First-principles data

2H-tungsten(IV) selenide, -1.2% isotropic strain within the (0001) plane by PET-OMat-S+D3(BJ) (machine-learned potential) -> lowest optical-branch frequency at the BZ center (negative for an imaginary mode) 21.90 cm⁻¹
ordered In0.25Al0.75 (space group P-6m2) by r2SCAN meta-GGA (remark: doubtful) -> density of states within about 0.2 eV of the Fermi energy 0.405 states/eV per atom, mean Fermi velocity ⟨v_F⟩ 11.99 10⁵ m/s
ordered Ge0.5Si0.5O2 (space group C2221), uniaxially strained by +2% along [001] by DFT (PBEsol) -> maximum distance from O to its first-shell neighbors 1.742 Å, average transverse strain -0.078 %
ordered Ge0.9Si0.1 (space group R3m) by Tersoff (force field) (remark: without LO-TO splitting) -> highest-frequency Γ mode without LO–TO splitting 424 cm⁻¹
ordered W0.5Mo0.5 (space group C2/m) by DFT (PBEsol) -> volume per atom 15.5 A^3/atom
Al2WMo (space group C2/m), +2% biaxial strain in the (001) plane by r2SCAN meta-GGA -> maximum distance from W to its first-shell neighbors 3.237 Å, perpendicular strain ε_⊥ along the (001) normal -1.209 %
BaSnP2O8 (space group C2/m), -4.5% uniaxial strain along [010] by r2SCAN meta-GGA -> E_strained − E_unstrained 15.33 meV atom⁻¹, uniaxial stress (tension positive) -7.599 GPa
VTiGeSi3 (space group C2) by DFT-LDA (remark: doubtful: it includes the strain energy of another functional's geometry) -> formation energy from the elements -0.51 eV per atom
Cu4NbTi (space group Amm2), +1% isotropic strain within the (001) plane by LDA (VWN) -> density of states within about 0.2 eV of the Fermi energy 0.664 states/eV per atom
magnesium monoxide (MgO), atomically thin sheet by DFT (PBEsol) -> E_vac − E_CBM 1.68 eV
CuRhP (space group P-62m) by SevenNet-l3i5 (machine-learned potential) -> lowest optical-branch frequency at the BZ center (negative for an imaginary mode) -109.8 cm⁻¹
PtTe (space group R-3m), -1% isotropic strain within the (0001) plane by PBE+D3(BJ) -> lattice constant a 3.923 Å, c lattice constant 19.82 Å, mass per unit volume 12.17 g/cm³, ⟨d_NN⟩ 2.593 Å, d_min(Te–first shell) 2.593 Å, maximum distance from Te to its first-shell neighbors 2.593 Å; vs experiment: unstrained PtTe (R-3m): a = 3.953, c = 19.794 Å (single crystal, 200 K, single-crystal X-ray diffraction)
ScFeO3 (space group P4mm) by MACE-MPA-0 (machine-learned potential) (remark: not the ground state; without LO-TO splitting) -> highest-frequency Γ mode without LO–TO splitting 627 cm⁻¹
Sc3InO6 (space group R-3) by r²SCAN+D3(BJ)-ATM (remark: doubtful) -> harmonic average of the effective mass of holes over crystal directions 1.677 m_e
TiHfSr3O7 (space group I4mm), uniaxial ε_[001] = +1.5%, ε_⊥ = 0 by DFT (PBEsol) -> E_strained − E_unstrained 2.292 meV atom⁻¹, uniaxial stress (tension positive) 3.821 GPa
wurtzite gallium monoarsenide (space group P63mc) by DFT (PBEsol) -> lowest optical-branch frequency at the BZ center (negative for an imaginary mode) 55.90 cm⁻¹
CuPdCs2F6 (space group Fm-3m) by DFT (PBE) -> formation energy from the elements -1.92 eV per atom
GeSi2N4 (space group Pm), +2.4% biaxial strain in the (100) plane by DFT (PBE) -> average electron effective mass 0.39 m_e
OsZrBa2O6 (space group Fm-3m), 1.5 GPa by DFT (PBEsol) -> magnetic moment 0.20 μB per atom
ordered Sc0.25Al0.75N (space group P3m1) by PBE0 -> calculated minimum vertical band gap 5.103 eV
GePb2C3 (space group P3m1) by rev-vdW-DF2 -> mass per unit volume 9.202 g/cm³, ⟨d_NN⟩ 2.041 Å, lattice constant a 3.088 Å, c lattice constant 11.43 Å, avg. 1NN shell distance (Pb site) 2.389 Å
wurtzite gallium monophosphide by DFT-LDA -> volume per atom 19.7 A^3/atom; vs experiment: GaP (F-43m): volume = 20.24 Å³/atom (diffraction)
Cr10BSi6 (space group P-31m) by DFT (PBE) -> largest single-site spin moment (m_max) 0.700 μB
ordered PdSi0.25Ge0.75 (space group I4mm), uniaxial ε_[100] = -2.4%, ε_⊥ = 0 by PBE+rVV10L -> calculated E_g 0.00 eV
Sn2ZnMgO6 (space group Cm) by DFT (PBE) -> calculated E_g 1.92 eV
Ni3Pd (space group Cmmm) by DFT (PBEsol) (remark: without LO-TO splitting) -> highest-frequency Γ mode without LO–TO splitting 300 cm⁻¹
AlRu2Nb (space group P4/mmm) by DFT-LDA -> stiffness matrix element C13 166.0 GPa, stiffness matrix element C33 444.5 GPa, stiffness matrix element C44 108.8 GPa, Poisson's ratio ν_H in the Hill approximation 0.295, longitudinal sound velocity v_l (polycrystalline) 6.596 km/s, polycrystalline transverse sound velocity 3.559 km/s
NbHfO4 (space group I41md) by DFT (PBEsol) -> density of states within about 0.4 eV of the Fermi energy 0.510 states/eV per atom
MoSTe (space group R3m), -2.4% isotropic strain within the (0001) plane by rev-vdW-DF2 (remark: without LO-TO splitting) -> highest-frequency Γ mode without LO–TO splitting 413 cm⁻¹
zinc-blende Sn0.5Ge0.5 by DFT (PBEsol) -> lattice constant a 6.116 Å, mass per unit volume 5.555 g/cm³, ⟨d_NN⟩ 2.648 Å
Sn3CuAu2 (space group C2/m), -1.2% isotropic strain within the (100) plane by BLYP -> density of states within about 0.4 eV of the Fermi energy 0.410 states/eV per atom, E_strained − E_unstrained 1.371 meV atom⁻¹, average in-plane stress (tensile positive) -0.866 GPa
AlW6SiC4 (space group P-6m2), uniaxially strained by -2% along [1-100] by r2SCAN meta-GGA -> density of states within about 0.4 eV of the Fermi energy 0.602 states/eV per atom